the Ge1 S1(11-20) surface [#160] (3.8 Å thick) was studied in HSE06@PBE, where its conduction band minimum below the vacuum level equals 3.64 eV. Experimentally, Ge1 S1 (Pnma) has an electron affinity of 4.11 eV (photoemission ionisation energy minus band gap).

the Al2 In1 P3(100) surface [#119] (7.9 Å thick) was studied in rVV10, where its conduction band minimum below the vacuum level equals 4.32 eV.